DFT results

LiCo₂O₄ [Fd3̄m, cubic] | r2SCAN | V/N 8.9 Å^3/atom
Fe6CuGa [Fm-3m] | r2SCAN | volumetric mass density 8.13 g cm⁻³ | formation energy with respect to competing phases 65 meV atom⁻¹ | cohesive energy (E_coh) 4.34 eV per atom | density of states at the Fermi energy 0.72 per eV per atom
NbBr4 [C2/m] | r2SCAN | magnetization M 0.00 Bohr magnetons per atom
Cs2RbNiO3 [Amm2] | r2SCAN | volumetric mass density 4.62 g cm⁻³ | formation energy with respect to competing phases 41 meV atom⁻¹ | cohesive energy (E_coh) 3.43 eV per atom
CuFeSe2 [Pna21] | r2SCAN | magnetization M 0.00 Bohr magnetons per atom
Li₂IrSi₃ [P6₃/mmc, hexagonal] | PBE | volumetric mass density 5.60 g cm⁻³ | formation energy with respect to competing phases -72 meV atom⁻¹ | cohesive energy (E_coh) 4.52 eV per atom | density of states at the Fermi energy 0.27 per eV per atom
MnRuBr5 [Cm] | r2SCAN | V/N 28.6 Å^3/atom
perovskite cupric selenite [Pnma, orthorhombic] | r2SCAN+rVV10 | V/N 11.4 Å^3/atom; vs experiment: CuSeO3 (P-1): volume = 13.20 Å³/atom (diffraction)